Simulation summary

SnGeSi2O8 in C2, -1.6% uniaxial strain parallel to [100] / HSE06@PBE / calculated minimum direct energy gap: 5.343 eV
Sn2GeSiO8 in Cmm2 / PBE+D3(BJ) / calculated minimum direct energy gap: 1.005 eV
GeSiO4 in P21, +1.5% biaxial strain in the (001) plane / PW91 / calculated minimum direct energy gap: 4.008 eV
rock-salt BaSe in Fm-3m, at 0.5 gigapascals / PBE+D3(BJ) / calculated minimum direct energy gap: 2.109 eV; vs experimental value: BaSe (NaCl structure, Fm-3m) at ambient pressure: smallest direct gap 3.66 eV (2 K, at X)
Sn2ZnO3, freestanding sheet / LDA / calculated minimum direct energy gap: 2.054 eV
Cd2SeTe in P-4m2 / PBEsol / calculated minimum direct energy gap: 0.402 eV
PbMgO2 in P4mm / HSE06@PBE / calculated minimum direct energy gap: 2.666 eV
CdMg2O3 in C2/m, -0.75% equibiaxial strain in (100) / LDA / calculated minimum direct energy gap: 2.504 eV
InAl2GaN4 in Pmm2 / PBE+D3(BJ) / calculated minimum direct energy gap: 0.799 eV
InGaN2 in P3m1 / GW (G0W0@PBE) / calculated minimum direct energy gap: 0.783 eV; vs experimental value: In0.5Ga0.5N (alloy, wurtzite, P63mc): band gap 1.75 eV (film, 295 K, optical absorption)
Nb2Cs2I3Br3 in Amm2, +1% equibiaxial strain in (001) / r2SCAN / calculated minimum direct energy gap: 1.060 eV
SnRb2BrClI4 in I4mm / r2SCAN+D3(BJ) / calculated minimum direct energy gap: 0.671 eV
W2GaCuO8 in C2/c, under biaxial strain of +2% in the (100) plane, other dimensions fixed / WC / calculated minimum direct energy gap: 0.897 eV
GaNaTe2 in I4/mcm, lattice parameters set to NaInTe2 values / r2SCAN / calculated minimum direct energy gap: 0.642 eV
Zn3MgO4 in P3m1 / LDA / calculated minimum direct energy gap: 1.249 eV; vs experimental value: Mg0.25Zn0.75O (alloy, wurtzite, P63mc): band gap 3.8 eV (film, 300 K, optical absorption)
Ti4Pb2O9F2 in C2/m, +3.38% shear, axes [010] and [100] / PBEsol / calculated minimum direct energy gap: 2.638 eV